Calculated properties

Q: What does r2SCAN+rVV10 give for HfS3SeTa in P3m1?
A: The lattice constant a is 3.533 Å, the unit-cell parameter c is 11.96 Å, the density is 6.869 g cm⁻³ and the mean nearest-neighbour distance is 2.525 Å.

Task: estimate the r²SCAN result for CGe3Si4 in Amm2 (under an applied pressure of 6 GPa).
Answer: lattice constant a 3.669 Å, unit cell dimension b 7.322 Å, unit-cell parameter c 10.39 Å, density 4.072 g cm⁻³, mean nearest-neighbour distance 2.129 Å and shortest Si nearest-neighbour distance 1.945 Å

Q: What does PBEsol give for InSeTl in P2_1/m?
A: The lattice constant a is 3.916 Å, the unit cell dimension b is 5.307 Å, the unit-cell parameter c is 8.828 Å, the density is 7.398 g cm⁻³, the mean nearest-neighbour distance is 2.875 Å and the mean Tl–neighbor distance (14 nearest neighbors) is 3.721 Å.

Task: estimate the r²SCAN result for AgTiZr2 in Cmmm.
Answer: lattice constant a 4.382 Å, unit cell dimension b 4.393 Å, unit-cell parameter c 8.342 Å, density 6.992 g cm⁻³, mean nearest-neighbour distance 3.012 Å and mean Ti–neighbor distance (12 nearest neighbors) 3.035 Å

Q: What does PBEsol give for LuO4V in P2/c?
A: The lattice constant a is 4.852 Å, the unit cell dimension b is 5.273 Å, the unit-cell parameter c is 5.102 Å, the density is 7.431 g cm⁻³, the mean nearest-neighbour distance is 1.844 Å and the lattice angle β of the conventional cell is 96.95 degrees.
Measurements on LuO4V (zircon type, I41/amd) find a density of 6.23 g/cm³.

Task: estimate the r²SCAN result for Ba5P4 in Cmce.
Answer: lattice constant a 16.63 Å, unit cell dimension b 8.396 Å, unit-cell parameter c 8.483 Å, density 4.546 g cm⁻³, mean nearest-neighbour distance 3.021 Å and shortest Ba nearest-neighbour distance 3.220 Å
When Ba5P4 (Cmce) is measured, a = 16.521, b = 8.342, c = 8.422 Å (on the paper's own axes).

Q: What does r²SCAN give for NiAs-type STi?
A: The lattice constant a is 3.267 Å, the unit-cell parameter c is 6.417 Å, the density is 4.476 g cm⁻³, the mean nearest-neighbour distance is 2.476 Å and the mean Ti–neighbor distance (6 nearest neighbors) is 2.476 Å.
Experiment gives it a = 3.28, c = 6.421 Å (NiAs type) and a density of 4.46 g/cm³.

Task: estimate the r2SCAN+D3(BJ) result for HfS2Se2Sn in P-3m1.
Answer: lattice constant a 3.707 Å, unit-cell parameter c 12.11 Å, density 5.985 g cm⁻³, mean nearest-neighbour distance 2.620 Å and mean Sn–neighbor distance (6 nearest neighbors) 2.583 Å